Simulation summary

Hf$_2$N$_2$O (Imm2, no. 44)
functional: GGA-PBE
transverse wave speed c$_T$ in a polycrystalline solid: 1.852 km/s
Debye temperature Θ$_D$ from the average sound velocity: 226.9 K

Ga$_{16}$Ni$_7$Sc$_6$ (Fm$\bar{3}$m, no. 225)
functional: GGA-PBE
largest local magnetic moment (spin contribution): 0.000 Bohr magnetons

Ge2SSe (R-3m)
functional: r²SCAN
E$_{form}$: -0.1 eV per atom

InCd$_3$ (Pm$\bar{3}$m, no. 221)
functional: WC
mean density of states in a window of roughly ±0.2 eV centred on E$_F$: 0.337 states/eV per atom
Fermi-surface average of v$_F$: 14.34 10⁵ m/s

PbCdTe2 (Cm)
functional: LDA
volume: 30 Å³/atom

potassium hexafluoromolybdate(III) (Fm$\bar{3}$m, no. 225), 15 GPa
functional: vdW-DF-cx
largest local magnetic moment (spin contribution): 2.401 Bohr magnetons

Pt$_3$Cu$_6$TaTi$_2$ (Pmm2, no. 25)
functional: PET-OMat-S (machine-learned potential)
E$_{form}$: -0.2 eV per atom

α-cobalt metal (P6$_3$/mmc, no. 194)
functional: GGA-PBE
volume: 11 Å³/atom
experimental value: volume = 11.07 Å³/atom (diffraction)

PtRu$_3$ (Imm2, no. 44), under biaxial strain of +0.75% in the (001) plane
functional: PET-OMAD-S (machine-learned potential)
strain energy per atom: 2.840 meV atom⁻¹
avg. in-plane stress (+ = tension): 4.403 GPa

AlInP$_2$ (P$\bar{4}$m2, no. 115), uniaxially strained by +2% along [001]
functional: GGA-PBEsol
strain energy per atom: 1.839 meV atom⁻¹
longitudinal stress in uniaxial tension (+) or compression (−): 1.391 GPa

Ga$_2$PI (P3m1, no. 156)
functional: rev-vdW-DF2
volume: 31 Å³/atom

Pb3Hf2TiO9 (P4/mmm)
functional: SevenNet-l3i5 (machine-learned potential)
volume: 14 Å³/atom

FeBi$_2$LaO$_6$ (R3, no. 146)
functional: PBE0
largest local magnetic moment (spin contribution): 4.195 Bohr magnetons

BiCuS$_2$ (R3m, no. 160), in the CuBiSe$_2$ lattice
functional: GGA-PBE
mean NN distance: 2.578 Å
mean distance between the S site and its first-shell neighbors: 2.686 Å

Cs2BiSbTe4 (C2/m)
functional: r²SCAN
volume: 41 Å³/atom

hafnium titanate (P$\bar{4}$m2, no. 115), 12 GPa
functional: GGA-PBEsol
remark: doubtful
harmonic mean of the directional hole effective masses: 1.378 m_e

AlInPAs (P3m1, no. 156)
functional: WC
calculated lowest direct bandgap: 0.829 eV

ZrSnSe$_4$ (I$\bar{4}$, no. 82), under biaxial strain of +1% in the (001) plane
functional: GGA-PBE
effective mass of electrons: 0.71 m_e

TiZrSn$_2$O$_6$ (Amm2, no. 38)
functional: GGA-PBE
volume: 14 Å³/atom

VTaO$_5$ (P2$_1$/m, no. 11), uniaxially strained by -2% along [100]
functional: HSEsol
calculated lowest direct bandgap: 3.118 eV

ZrGa$_2$BaO$_6$ (P4/mmm, no. 123)
functional: PET-OMat-S (machine-learned potential)
volume: 12 Å³/atom

PbMgSSe (Pmm2)
functional: GGA-PBEsol
effective mass of electrons: 0.43 m_e

Ge$_2$SbBiTe$_5$ (P3m1, no. 156)
functional: rev-vdW-DF2
unit cell dimension a: 4.302 Å
lattice constant c: 17.23 Å
mass per unit volume: 6.698 g cm⁻³
mean NN distance: 3.017 Å

SbFeO$_2$F$_2$ (C2/c, no. 15), under biaxial strain of +2% in the (100) plane
functional: LDA
magnetization M: 0.0 Bohr magnetons per atom

BaCaSn2O6 (Amm2)
functional: GGA-PBEsol
E$_{form}$: -2.2 eV per atom

SnSSe (P2/m, no. 10), uniaxially strained by +1% along [001]
functional: r2SCAN+D3(BJ)-ATM
volume: 25 Å³/atom

h-boron nitride, uniaxially strained by -1.5% along [1$\bar{1}$00]
functional: rev-vdW-DF2
strain energy per atom: 5.481 meV atom⁻¹
longitudinal stress in uniaxial tension (+) or compression (−): -12.89 GPa

NbTaY$_2$O$_8$ (C2, no. 5)
functional: PW91
remark: doubtful: it includes the strain energy of another functional's geometry
E$_{form}$: -3.3 eV per atom

AlGaZnO$_4$ (R3m, no. 160)
functional: LDA
volume: 10 Å³/atom

Sc3Al2N5 (C2/m), +3% biaxial strain in the (100) plane
functional: GGA-PBEsol
harmonic mean of the directional hole effective masses: 0.444 m_e
avg. in-plane stress (+ = tension): 12.83 GPa

ZrTaSi2 (R-3m)
functional: PET-MAD-S 1.6 (machine-learned potential)
E$_{form}$: -0.4 eV per atom

Ni4B3 (C2/c), -2% biaxial strain in the (001) plane
functional: MACE-MPA-0 (machine-learned potential)
volume: 8 Å³/atom
experimental value: unstrained Ni4B3 (C2/c): volume = 8.52 Å³/atom (diffraction)